Calculated properties

crystal; space group; system; theory; volume [Å³/atom]; measured
Li2LaGa; Fm-3m; -; r²SCAN; 20; -
TiTaAl6; Cmmm, #65; (010) in-plane biaxial strain of +3%; PET-OMAD-S (machine-learned potential); 16; -
Hf3Al3C5; P63/mmc, #194; -; PET-MAD-S 1.6 (machine-learned potential); 12; -
Ti2Ta3C5; C2/m, #12; -; r²SCAN; 11; -
α-SnO; P4/nmm; -2.25% biaxial strain in the (001) plane; DFT-LDA; 16; unstrained SnO (P4/nmm): volume = 17.46 Å³/atom (diffraction)
zirconium sulfocarbide MAX phase; P63/mmc, #194; -; SCAN; 15; volume = 15.12 Å³/atom (diffraction)
HfNb5CN5; P3m1, #156; at 12 GPa; GGA-PBEsol; 10; -
HfZr; P-6m2, #187; (0001) in-plane biaxial strain of -1%; DFT-LDA; 21; -
ZrPdSn; F-43m; +0.75% biaxial strain in the (111) plane; GGA-PBE; 22; unstrained ZrPdSn (F-43m): volume = 21.05 Å³/atom (diffraction)
Ga3AsP2O12; C2, #5; (100) in-plane biaxial strain of +1.6%; r²SCAN; 13; -
Li3Pd; I4/mmm, #139; -; PW91; 15; Li3Pd (Fm-3m): volume = 14.80 Å³/atom (diffraction)
Al2PAs; R3m, #160; -; GFN1-xTB (tight binding); 21; -
KMgScN2; P-4m2; -; AM05; 19; -
Mg5SnO6; Cm, #8; -; GGA-PBEsol; 13; -
Hf8O13; R-3, #148; -; vdW-DF2; 15; -
wurtzite SiGe; -; -; GGA-PBE; 22; -
YSc2Al3N6; C2/m, #12; (001) in-plane biaxial strain of +1%; GGA-PBEsol; 11; -
GeSi5C6; P3m1, #156; -; PET-OMAD-S (machine-learned potential); 11; -
La2Sb; I4/mmm, #139; (001) in-plane biaxial strain of +1.6%; GGA-PBE; 34; unstrained La2Sb (I4/mmm): volume = 32.32 Å³/atom (diffraction)
TiNbMo2; Fm-3m, #225; -; GGA-PBEsol; 16; -
Nb2S2SeTe; P3m1; P3m1 order with 31% unlike pairs; PBE+D3(BJ); 21; -
In3ScO6; R3, #146; -; SevenNet-l3i5+D3(BJ) (machine-learned potential); 13; -
InGa2P2As; P3m1, #156; -; PET-OMat-S (machine-learned potential); 24; -
Ti5NbN6; P-3m1, #164; -; DFT-LDA; 9; -
Ti2VMoN2; Imm2, #44; uniaxial [010] strain of +2%; DFT-LDA; 12; -
YLuO3; P3m1; -3% biaxial strain in the (0001) plane; GGA-PBE; 13; -
2H-tungsten telluride; P63/mmc, #194; -; optB88-vdW; 26; -
CoPt3GeSi3; Pm; -; GGA-PBE; 15; -
ScInGa2O6; P3m1, #156; at 2 GPa; GGA-PBE; 12; -
Pb2Cd2SnTe5; R3m, #160; (0001) in-plane biaxial strain of -1.5%; r²SCAN; 31; -
CuO; P42/mmc; -; MACE-MPA-0 (machine-learned potential); 11; CuO (C2/c): volume = 9.85 Å³/atom (diffraction)
PbCdS2; Cm; -1.5% uniaxial strain along [001]; GGA-PBE; 24; -